At the PBE level, Hg6TeS2Se3 (space group Cm) (remark: doubtful) shows a formation energy of -0.1 eV per atom.

According to PW91, ZrTaC2 (space group R-3m) (+2.4% uniaxial strain along [0001]) has a D(E) averaged from about 0.2 eV below to about 0.2 eV above EF of 0.287 states/eV per atom and an avg. Fermi velocity vF of 7.232 10⁵ m/s.

At the PBE level, rock-salt CaS (space group Fm-3m) (+1.2% biaxial strain in the (111) plane) shows a strain energy of 2.289 meV/atom and an average in-plane normal stress (+ tensile, − compressive) of 1.305 GPa.

According to HSE03, ε-InSe (-1.5% biaxial strain in the (0001) plane) has a calculated Eg^dir of 1.188 eV. Measurements on unstrained InSe (P-6m2) find a band gap of 1.31 eV (4 K, near-band-edge photoluminescence peak).

At the vdW-DF2 level, rutile NbO2 (space group P42/mnm) shows a V/N of 13 Å^3/atom. As measured, NbO2 (I41/a) has a volume of 11.69 Å³/atom (diffraction).

At the SevenNet-0 (machine-learned potential) level, NbTaNa2O6 (space group R3, #146) shows a V/N of 12 Å^3/atom.

According to LDA, 2H-SnS2 (space group P-3m1, #164) (-2.4% biaxial strain in the (0001) plane, other dimensions held) has a strain energy of 14.19 meV/atom and an average in-plane normal stress (+ tensile, − compressive) of -4.599 GPa.

At the LDA level, P2Te3 (space group Pnma, #62) (remark: doubtful: the gap is so narrow that the bands may be crossed or inverted) shows a calculated band gap of 0.1 eV.